PET-OMat-S (machine-learned potential) run on molybdenum chromium boride MoCr3B4 [Pm, monoclinic] (remark: without LO-TO splitting) finished: highest Γ-point phonon frequency = 793 cm⁻¹
SevenNet-0 (machine-learned potential) run on gold aluminum selenide AuAlSe2 [R3m, rhombohedral] (remark: without LO-TO splitting) finished: highest Γ-point phonon frequency = 334 cm⁻¹
MACE-MPA-0 (machine-learned potential) run on CaZn3In [I4mm] (remark: without LO-TO splitting) finished: highest Γ-point phonon frequency = 161 cm⁻¹
DFT (PBEsol) run on UFe2P2 [P4/nmm] (remark: without LO-TO splitting) finished: highest Γ-point phonon frequency = 465 cm⁻¹
MACE-MPA-0 (machine-learned potential) run on KBa2O6Cl [R-3m, rhombohedral] (remark: without LO-TO splitting) finished: highest Γ-point phonon frequency = 581 cm⁻¹
DFT (PBEsol) run on MnSTe [F-43m, cubic] (remark: without LO-TO splitting) finished: highest Γ-point phonon frequency = 479 cm⁻¹
PET-OMat-S (machine-learned potential) run on yttrium iridium germanide YIr2Ge2 [P4/nmm, tetragonal] (remark: without LO-TO splitting) finished: highest Γ-point phonon frequency = 289 cm⁻¹
DFT (r2SCAN) run on CrMnPt4Al2 intermetallic [P4/mmm, tetragonal] (remark: not the ground state; without LO-TO splitting) finished: highest Γ-point phonon frequency = 311 cm⁻¹
DFT (PBEsol) run on Cs2LiTiCl6 [P-3m1] (remark: without LO-TO splitting) finished: highest Γ-point phonon frequency = 384 cm⁻¹
SevenNet-l3i5 (machine-learned potential) run on Au2SnBi intermetallic [P3m1, trigonal] (remark: without LO-TO splitting) finished: highest Γ-point phonon frequency = 108 cm⁻¹
hybrid DFT (HSE06) run on Mg4PdPt2 intermetallic [R-3m, rhombohedral] (remark: without LO-TO splitting) finished: highest Γ-point phonon frequency = 303 cm⁻¹
DFT (LDA) run on Pd7Pb intermetallic [Fm-3m, cubic] (remark: without LO-TO splitting) finished: highest Γ-point phonon frequency = 222 cm⁻¹
MACE-MPA-0 (machine-learned potential) run on Zr3Fe2Cu intermetallic [P4/mmm, tetragonal] (remark: without LO-TO splitting) finished: highest Γ-point phonon frequency = 195 cm⁻¹
PET-OMAD-S (machine-learned potential) run on Sc2Y2GaAs5 [R-3m] (remark: without LO-TO splitting) finished: highest Γ-point phonon frequency = 246 cm⁻¹
r2SCAN+rVV10 run on calcium tin bromide CaSnBr4 [C2/m, monoclinic] (remark: without LO-TO splitting) finished: highest Γ-point phonon frequency = 217 cm⁻¹
DFT (PBEsol) run on PbHgS2 [P4/mmm] (remark: without LO-TO splitting) finished: highest Γ-point phonon frequency = 195 cm⁻¹
PET-OMat-S (machine-learned potential) run on Hf2PtSi2 [C2/m] (remark: without LO-TO splitting) finished: highest Γ-point phonon frequency = 411 cm⁻¹
MACE-MPA-0 (machine-learned potential) run on PdCoSn intermetallic [P4/nmm, tetragonal] (remark: without LO-TO splitting) finished: highest Γ-point phonon frequency = 212 cm⁻¹
PET-OMat-S (machine-learned potential) run on TiSiC2 [P63mc] (remark: without LO-TO splitting) finished: highest Γ-point phonon frequency = 765 cm⁻¹
DFT (PBEsol) run on SrMgAg2Au3 intermetallic [C2, monoclinic] (remark: without LO-TO splitting) finished: highest Γ-point phonon frequency = 280 cm⁻¹
PET-OMAD-S (machine-learned potential) run on Hf3ZrCN2 [R3m, rhombohedral] (remark: without LO-TO splitting) finished: highest Γ-point phonon frequency = 600 cm⁻¹
GFN1-xTB (tight binding) run on Ir7Ga intermetallic [Fm-3m, cubic] (remark: without LO-TO splitting) finished: highest Γ-point phonon frequency = 178 cm⁻¹
rVV10 run on C4H21NO6 [P21/m, monoclinic], at 0.5 GPa (remark: without LO-TO splitting) finished: highest Γ-point phonon frequency = 3299 cm⁻¹
MACE-MPA-0 (machine-learned potential) run on Co3PtNi4 intermetallic [P4/mmm, tetragonal] (remark: without LO-TO splitting) finished: highest Γ-point phonon frequency = 243 cm⁻¹
DFT (r2SCAN) run on Fe2Ga3 [P-3m1] (remark: without LO-TO splitting) finished: highest Γ-point phonon frequency = 293 cm⁻¹
DFT (PBEsol) run on SrAg2SeTe [P3m1] (remark: without LO-TO splitting) finished: highest Γ-point phonon frequency = 151 cm⁻¹
PET-OMAD-S (machine-learned potential) run on PbZn3SSe3 [P3m1, trigonal] (remark: without LO-TO splitting) finished: highest Γ-point phonon frequency = 234 cm⁻¹
hybrid DFT (HSE06) run on TbPdAl5 intermetallic [P4/mmm, tetragonal] (remark: without LO-TO splitting) finished: highest Γ-point phonon frequency = 345 cm⁻¹
hybrid DFT (HSE06) run on SiGe [P-6m2, hexagonal], -0.75% biaxial strain in the (10-10) plane (remark: without LO-TO splitting) finished: highest Γ-point phonon frequency = 483 cm⁻¹ [observed: Si0.5Ge0.5 (diamond-type random alloy, Fd-3m): highest zone-centre phonon 490 cm⁻¹ (film, 300 K, Raman scattering)]
MACE-MPA-0+D3(BJ) (machine-learned potential) run on Ga2Al2P3Sb [Cm] (remark: without LO-TO splitting) finished: highest Γ-point phonon frequency = 435 cm⁻¹
PET-OMat-S (machine-learned potential) run on CoPS [Pmn21] (remark: without LO-TO splitting) finished: highest Γ-point phonon frequency = 446 cm⁻¹
DFT (PBEsol) run on vanadium gallium silicide V2GaSi [P63/mmc, hexagonal] (remark: without LO-TO splitting) finished: highest Γ-point phonon frequency = 466 cm⁻¹